Computed values

compound & symmetry & theory & remark & V/N [Å³ per atom] & experiment \\
\hline
Zr₆CuGa₂ & P6̄2m, hexagonal & vdW-DF2 & - & 21 & - \\
LaScO₃ & R3̄c, rhombohedral & DFT-PBEsol & - & 13 & LaScO3 (Pnma): volume = 13.31 Å³/atom (diffraction) \\
LaPdNiGe₂ & P4/nmm, tetragonal & DFT-r2SCAN & - & 18 & - \\
BaIrGaO₆ & P312, trigonal & DFT-r2SCAN & - & 15 & - \\
Sc₆Cu₄AlIn & I4/mmm, tetragonal & PET-OMat-S (machine-learned potential) & - & 19 & - \\
MgHgS₂ & Pmn2₁, orthorhombic & DFT-r2SCAN & - & 24 & - \\
Y₂GeAs & Cmcm, orthorhombic & PET-MAD-S 1.6 (machine-learned potential) & - & 24 & - \\
Co₄V₂Si₃Ge & Amm2, orthorhombic & DFT-HSE06 & doubtful: the cells may be in different spin or electronic states, so their differences needn't come from the stated change & 13 & - \\
Mo2SSeTe2 & Cm & HSE06+D3 & - & 22 & - \\
Pd₆InSb & P6̄m2, hexagonal & DFT-r2SCAN & - & 16 & - \\
Co₂AgCu & R3̄m, rhombohedral & EAM (force field) & - & 13 & - \\
Ca2CdAs2 & Cmc21 & SevenNet-l3i5 (machine-learned potential) & - & 26 & volume = 25.44 Å³/atom (296 K, diffraction) \\
HfZrSi₂Se₈ & I4̄, tetragonal & PET-OMat-S (machine-learned potential) & - & 22 & - \\
Sc₂Rh₄ZnGa & P4/mmm, tetragonal & DFT-PBEsol & - & 15 & - \\
Hf₂Ge & I4/mcm, tetragonal & DFT-r2SCAN & - & 19 & - \\
Al₂CoCu₂ & Fmmm, orthorhombic & DFT-r2SCAN & - & 12 & - \\
Ta3Mo5 & Im-3m & PET-OMat-S (machine-learned potential) & - & 17 & - \\
SrCaLa₂Ag₂Te₆ & Pm, monoclinic & TM & - & 32 & - \\
Ge₄Ga₄Bi₄Se₃S & P3m1, trigonal & r²SCAN+D3(BJ) & - & 28 & - \\
ZrAsS & Immm, orthorhombic & PET-MAD-S 1.6 (machine-learned potential) & - & 20 & - \\
Y₄BSe₃ & Cmmm, orthorhombic & DFT-PBEsol & - & 22 & - \\
BaVF₆ & R3̄m, rhombohedral & MACE-MPA-0+D3(BJ) (machine-learned potential) & - & 15 & - \\
Ca2CdAsBi & Cmc21 & DFT-r2SCAN & - & 29 & - \\
PtNi2Ge4 & R-3m & PET-OMat-S (machine-learned potential) & - & 16 & - \\
La3Pt3InGa2 & Amm2 & r²SCAN+SOC & - & 22 & - \\
tetragonal ZrOS & P4/nmm, tetragonal & MACE-MPA-0+D3(BJ) (machine-learned potential) & - & 14 & ZrOS (P213): volume = 15.40 Å³/atom (diffraction) \\
Cd₂Pt₂SiGe & Pmc2₁, orthorhombic & DFT-PBEsol & - & 17 & - \\
NbSn2PtS8 & P2/m & rVV10 & - & 22 & - \\
NaHF₂ & Pnnm, orthorhombic & SevenNet-0 (machine-learned potential) & - & 12 & NaHF2 (R-3m): volume = 11.98 Å³/atom (diffraction) \\
Ir5Pt & Cmmm & DFT-r2SCAN & - & 14 & - \\
V₄GaGe & P4/mmm, tetragonal & DFT-PBEsol & - & 13 & - \\
Ir₅RhAl₆ & Cmmm, orthorhombic & r²SCAN+SOC & - & 13 & - \\